{"compound": "rock-salt silver chloride", "system": "ε_biax = -1.5% in the (110) plane", "method": "PBE0@PBE", "calculated energy gap [eV]": 3.02, "experimental value": "unstrained AgCl (Fm-3m): band gap = 3.25 eV"}
{"compound": "BST50 (BaSrTi2O6)", "space_group": "Amm2", "system": "with the lattice vectors of BaSrZr2O6", "method": "DFT (PBE)", "calculated energy gap [eV]": 2.37, "experimental value": "Ba0.5Sr0.5TiO3 (alloy, Pm-3m): optical gap = 3.96 eV (film)"}